DFT results

[r²SCAN] trigonal Ti3VAl2C2 [P3m1], +2% isotropic strain within the (0001) plane: calculated band gap = 0.00 eV
[r²SCAN] tetragonal Co6Zn2BN [P4/mmm]: density of states within about 0.2 eV of the Fermi level = 0.498 states/eV per atom, spin polarisation near the Fermi level = -48.89 %, largest spin moment on one atom = 1.479 μB
[LDA] monoclinic Ge4SSe2Te [Pm], -0.5% axial strain in the [010] direction: hole mass (harmonic mean over directions) = 0.939 m_e
[PBE+D3(BJ)] trigonal S [P3_121]: calculated band gap = 1.84 eV; vs experiment: S (orthorhombic, Fddd): band gap 2.6 eV
[PBE] orthorhombic WTiO4 [Cmmm], +3% axial strain in the [100] direction: density of states within about 0.2 eV of the Fermi level = 0.643 states/eV per atom, energy relative to the unstrained cell = 14.19 meV/atom, uniaxial stress, positive in tension = 13.66 GPa
[PBEsol] Ga3AlN4 [P3m1], +1% biaxial strain in the (10-10) plane: lattice constant c = 10.39 Å, density = 5.366 g/cm³, mean distance to the nearest neighbour = 1.931 Å, shortest distance from Al to its first shell of neighbours = 1.909 Å, longest distance from Al to its first shell of neighbours = 1.924 Å, strain normal to the (10-10) plane = -0.626 %
[PBEsol] CoPd [P4/mmm], no spin (remark: doubtful: it includes the strain energy of another functional's geometry): energy relative to the ferromagnetic start = 364.7 meV per Co atom
[r²SCAN] cubic Ti [Im-3m]: volume = 17.2 Å³/atom; vs experiment: volume 17.68 Å³/atom (298 K, diffraction)